## Ga2O4Zn [No. 160]
r²SCAN results
calculated least direct gap: 2.51 eV

## In2Pt [No. 140]
GGA-PBE results
density: 11.14 g/cm³
energy above competing phases: 83 meV/atom
cohesive energy: 3.78 eV/atom
states at Fermi level: 0.39 per eV per atom
measured: In2Pt (damiaoite, Fm-3m): density 10.94 g/cm³

## ZnTe co-doped with 10^19.1 cm⁻³ Li and 10^20.7 cm⁻³ S and grown at 1000 °C with an anion share of 1
VASP (PBEsol) results
log10 of the holes per cm³: 19.58
acceptor level: 0.0447 eV
log10 of the compensating charge per cm³: 16.16
supersaturation: -0.0178 eV

## Cu3Se2TaTe2 [No. 35]
r2SCAN+D4 results
density: 6.76 g/cm³
energy above competing phases: 2 meV/atom

## Al Σ5(210) grain boundary co-doped with Cu and Ni
Our DFT code (PBE) results
boundary energy: -0.112 J/m²
work of separation: 2.04 J/m²
boundary expansion: 0.668 Å

## AsMo [No. 187], (10-11)-oriented surface
PET-MAD, on a structure that it relaxed and DFT didn't results
adsorption energy of O by a learned potential, which relaxed the structure: -1.02 eV

## AuSr [No. 221]
GGA-PBE results
formation energy: -0.73 eV per atom

## ordered PdGa0.5Al0.5 [No. 4]
r²SCAN results
calculated band gap: 0.00 eV

## 850 °C-grown diamond (C) B-doped to 10^17.3 cm⁻³
VASP (PBEsol with hybrid band edges) results
log10 of the holes per cm³: 15.14
log10 of the solubility per cm³: 17.17
supersaturation: 0.0553 eV

## Rh2(acetylenedicarboxylate)(acetylenedicarboxylate)(pyrazine)
r2SCAN-D4 results
binding of CF4: 21.7 kJ/mol
binding of NF3: 16.6 kJ/mol
binding of CHF3: 29.2 kJ/mol
largest sphere that passes: 5.7 Å

## Si(111) terminated with 2/3 H and 1/3 Cl under −2.5% strain
GGA-PBEsol results
grafting energy: -0.235 eV per site

## NaB5C [P4mm], interstitial H
r2SCAN, against HSE06's band edges results
defect's donor level, below the conduction-band bottom: 0.61 eV
interstitial hydrogen's acceptor level above the valence-band top: 1.31 eV
defect's deepest level, from the nearer band edge: 0.61 eV

## CuGeLu [No. 62], (101)-oriented surface
r²SCAN results
adsorption energy of whole CH4 in r2SCAN: -0.24 eV

## AuLaSn [No. 186]
r²SCAN results
density: 9.53 g/cm³
energy above competing phases: -80 meV/atom
cohesive energy: 4.49 eV/atom
states at Fermi level: 0.11 per eV per atom

## ClGdO [No. 166]
harmonic phonons (r2SCAN+rVV10, with PBEsol's Born charges) results
lowest optical phonon at Γ (negative if imaginary) by r2SCAN: 87 cm⁻¹
highest phonon at Γ without the LO shift by r2SCAN: 494 cm⁻¹
lowest phonon among the waves that double the cell (negative if imaginary) by r2SCAN: 15 cm⁻¹
most imaginary phonon (negative, or 0 if there is none) by r2SCAN: 0 cm⁻¹
top of the phonon spectrum by r2SCAN: 554 cm⁻¹
mean phonon frequency by r2SCAN: 245 cm⁻¹

## Cu(0.165% Zr) with Σ5(310) grain boundaries and 75 nm grain size
PBE activation and segregation energies in a Korhonen-type stress, solute and void model results
log10 of the lifetime in hours: 6.36

## Heusler Co2GeZn
r²SCAN results
volume: 11.5 Å³ per atom

## monoclinic KClO3 [P21/m]
r2SCAN+rVV10 results
volume: 16.3 Å³ per atom
measured: volume 17.05 Å³/atom (diffraction)

## Cl2Pb [No. 164]
HSE06+D3 results
calculated least direct gap: 4.05 eV
density: 5.09 g/cm³
energy above competing phases: 91 meV/atom
measured: Cl2Pb (Pnma): band gap 4.86 eV (probably a direct gap, at an unstated temperature, from optical spectra, on microcrystals embedded in NaCl), density 5.85 g/cm³ (293 K)

## AlMgO4Sc [No. 160]
r²SCAN results
volume: 10.8 Å³ per atom

## La3ThN4 [Pm-3m]
GGA-PBE results
magnetic moment: 0.00 μB per atom

## Cs3NaW2O8 [P-3m1]
DD-r2SCANH with spin-orbit coupling results
excess of the least direct gap over the band gap by DD-r2SCANH: 0.09 eV

## HfO2: the (−111) surface of monoclinic HfO2 with 1 O and 4 H added, structure f5702d
r²SCAN results
energy from the start: -2.44 eV

## Zn-doped AlN
HSE06 with charge correction, and PBE+U band edges corrected to HSE06 results
level above the valence edge: 0.9223 eV
luminescence energy: 4.18 eV